We ran r2SCAN-L on Zr$_3$NbAg$_2$ (space group P4/mmm) and found that its mean atomic volume is 20.5 Å3/atom.
We ran DFT-LDA on K$_2$Pd$_3$Te$_4$ (space group Fmmm) (remark: doubtful: it relaxed to a cell whose proportions differ from the given one's by over 8%) and found that its mean atomic volume is 26.9 Å3/atom.
When HfTaAl$_4$ (space group F-43m) is calculated with SCAN, the mean atomic volume is 16.1 Å3/atom.
We ran HSE12s on WAs$_2$ (space group P6$_3$/mmc) and found that its C44 is 73.35 GPa, its Voigt-Reuss-Hill Poisson ratio ν$_{VRH}$ is 0.291, its aggregate compressional wave velocity V$_P$ is 4.712 km s⁻¹, its S-wave velocity of the polycrystalline material is 2.558 km s⁻¹ and its θ$_D$ from the mean sound velocity is 319.5 K.
When ordered Ga$_{0.5}$Al$_{0.5}$P$_{0.5}$Sb$_{0.5}$ (space group R3m) is calculated with GGA-PBEsol, the C13 is 33.43 GPa, the C33 is 133.6 GPa, the C44 is 31.92 GPa, the Voigt-Reuss-Hill Poisson ratio ν$_{VRH}$ is 0.262, the Vickers hardness (empirical model) is 5.675 GPa and the aggregate compressional wave velocity V$_P$ is 5.224 km s⁻¹.
We ran MS-PBEl on ZrAlSb$_2$ (space group Amm2) and found that its density of electronic states g(E) within roughly 0.2 eV on either side of the Fermi level is 0.286 states/eV per atom and its average Fermi velocity is 6.753 10⁵ m/s.
When Nb3C2P (space group P63/mmc) is calculated with r2SCAN meta-GGA, the formation energy from the elements is -0.80 eV per atom.
When Cr$_2$Co (space group Fd-3m) (-1.5% isotropic strain within the (111) plane) is calculated with PET-MAD-S 1.6 (machine-learned potential), the strain energy is 6.714 meV atom⁻¹ and the direction-averaged in-plane stress σ$_{ip}$ (positive for tension) is -6.521 GPa.
We ran GGA-PBEsol on InSi$_2$ (space group R-3m) and found that its formation energy from the elements is 0.21 eV per atom.
When SrSnHgO2Br2 (space group Cm) is calculated with r2SCAN meta-GGA, the electron band mass is 0.86 m₀.
We ran HSE06 hybrid DFT on Na$_2$LaBiS$_4$ (space group P2/m) (under uniaxial strain of +1.5% in the [100] direction, other dimensions fixed) and found that its theoretical minimum vertical band gap is 2.856 eV.
We ran PET-OMat-S (machine-learned potential) on wurtzite ZnTe (space group P6$_3$mc) and found that its mean atomic volume is 29.6 Å3/atom. In experiments on ZnTe (P63mc), the volume is 27.59 Å³/atom (diffraction).
We ran PET-MAD-S 1.6+D3(BJ) (machine-learned potential) on SrSnF6 (space group R-3m) and found that its C44 is 18.66 GPa, its Voigt-Reuss-Hill Poisson ratio ν$_{VRH}$ is 0.385, its aggregate compressional wave velocity V$_P$ is 4.254 km s⁻¹, its S-wave velocity of the polycrystalline material is 1.838 km s⁻¹ and its θ$_D$ from the mean sound velocity is 258.9 K.
We ran GGA-PBEsol on TiCu$_2$Sb (space group P4/mmm) and found that its ρ$_{0λ}$ averaged over transport directions is 13.34 10⁻¹⁶ Ω m², its in-plane ρ$_0$ × λ (⊥ c) is 11.40 10⁻¹⁶ Ω m², its out-of-plane (c-axis) ρλ product is 20.27 10⁻¹⁶ Ω m², its Voigt-Reuss-Hill Poisson ratio ν$_{VRH}$ is 0.292, its aggregate compressional wave velocity V$_P$ is 5.183 km s⁻¹ and its S-wave velocity of the polycrystalline material is 2.809 km s⁻¹.
We ran PET-MAD-S 1.6 (machine-learned potential) on rock-salt GaN (space group Fm-3m) (+2% uniaxial deformation along [001]) and found that its mean atomic volume is 9.5 Å3/atom. As measured, unstrained GaN (P63mc) has a volume of 11.52 Å³/atom (diffraction).
We ran HSE06 hybrid DFT on TiPS (space group P4/nmm) (in the ZrPS lattice) and found that its density of electronic states g(E) within roughly 0.2 eV on either side of the Fermi level is 0.289 states/eV per atom.
We ran DD-RSH-CAM on ordered Mg$_{0.75}$Hg$_{0.25}$S (space group P-43m) (at p = 3 GPa) and found that its theoretical minimum vertical band gap is 3.744 eV.
When ThSe$_2$Cl$_2$ (space group C2/m) (+1.5% isotropic strain within the (001) plane) is calculated with r2SCAN+D3(BJ), the mean atomic volume is 30.2 Å3/atom.
When VNb$_3$C$_2$P$_2$ (space group P3m1) is calculated with BEEF-vdW, the theoretical energy band gap is 0.00 eV.
We ran GGA-PBEsol on Rh$_3$CuIn$_4$ (space group P4/mmm) and found that its density of electronic states g(E) within roughly 0.2 eV on either side of the Fermi level is 0.402 states/eV per atom, its G$_{Hill}$ is 50.15 GPa, its isotropic Young's modulus in the Voigt–Reuss–Hill (VRH) scheme is 135.6 GPa, its C11 is 189.7 GPa, its C12 is 137.9 GPa and its C13 is 132.1 GPa.
We ran rVV10 on Zr$_2$SnS$_6$ (space group C2/m) (in the Zr$_2$TiS$_6$ lattice) and found that its wavenumber of the lowest-lying optical phonon at the Brillouin zone centre (negative if imaginary) is 50.17 cm-1.
We ran r2SCAN meta-GGA on Li$_2$LaScTe$_4$ (space group P2/m) (in the Li$_2$LaYTe$_4$ lattice) (remark: without LO-TO splitting) and found that its highest optical phonon frequency at Γ is 232 cm-1.
When AuYTe$_2$ (space group R3m) is calculated with HSE06+D3(BJ) (remark: without LO-TO splitting), the highest optical phonon frequency at Γ is 231 cm-1.
When TaSi$_4$C$_5$ (space group Cm) is calculated with HISS+SOC, the density of electronic states g(E) within roughly 0.2 eV on either side of the Fermi level is 0.108 states/eV per atom.